DFT results

* trigonal GaAl3N3Bi in P3m1, trigonal: r²SCAN+rVV10 (remark: without LO-TO splitting) highest-frequency Γ mode without LO–TO splitting 774 cm⁻¹
* hexagonal NiSn in P6_3/mmc, hexagonal: PET-OMat-S (machine-learned potential) (remark: without LO-TO splitting) highest-frequency Γ mode without LO–TO splitting 250 cm⁻¹
* TaW2B6 in R-3m: hybrid DFT (HSE06) (remark: without LO-TO splitting) highest-frequency Γ mode without LO–TO splitting 913 cm⁻¹
* rock-salt barium monoselenide: DFT (PBEsol) (remark: without LO-TO splitting) highest-frequency Γ mode without LO–TO splitting 108 cm⁻¹ [experiment: highest zone-centre phonon = 100 cm⁻¹ (infrared reflection TO mode)]
* orthorhombic RbTlInNbTe4 in I222, orthorhombic: DFT (r2SCAN) (remark: without LO-TO splitting) highest-frequency Γ mode without LO–TO splitting 268 cm⁻¹
* orthorhombic ZrMoS4 in Pmmn, orthorhombic, +3.6% [100] uniaxial strain: r²SCAN+D3(BJ) (remark: without LO-TO splitting) highest-frequency Γ mode without LO–TO splitting 384 cm⁻¹
* CuInI4 in I-4: DFT (PBEsol) (remark: without LO-TO splitting) highest-frequency Γ mode without LO–TO splitting 172 cm⁻¹
* tetragonal Ta2CrIr in P4/mmm, tetragonal: DFT (r2SCAN) (remark: without LO-TO splitting) highest-frequency Γ mode without LO–TO splitting 283 cm⁻¹